First-principles data

## chromic fluoride (space group R-3c)
DFT-PBEsol results
cell volume per atom: 12 Å³ per atom

## Cr₅Si₃ (space group I4/mcm)
HSEsol results
cell volume per atom: 13 Å³ per atom
experimental value: volume 12.18 Å³/atom (diffraction)

## marcasite-type osmium diphosphide (space group Pnnm)
r2SCAN+D4 results
cell volume per atom: 15 Å³ per atom
experimental value: volume 14.64 Å³/atom (diffraction)

## NaYTe₄O₁₀ (space group P4₂/nbc)
r2SCAN+D4 results
cell volume per atom: 17 Å³ per atom
experimental value: volume 16.82 Å³/atom (298 K, diffraction)

## sulvanite Cu3NbSe4 (space group P-43m)
BLYP results
cell volume per atom: 26 Å³ per atom

## CrCl2 (space group Pnnm)
revTPSS results
cell volume per atom: 24 Å³ per atom
experimental value: volume 23.00 Å³/atom (diffraction)

## alpha-PbAlO(BO₃)
r2SCANh results
cell volume per atom: 12 Å³ per atom
experimental value: volume 11.33 Å³/atom (diffraction)

## BaGd₂ZnO₅ (space group Pnma)
revPBE results
cell volume per atom: 15 Å³ per atom
experimental value: volume 14.34 Å³/atom (diffraction)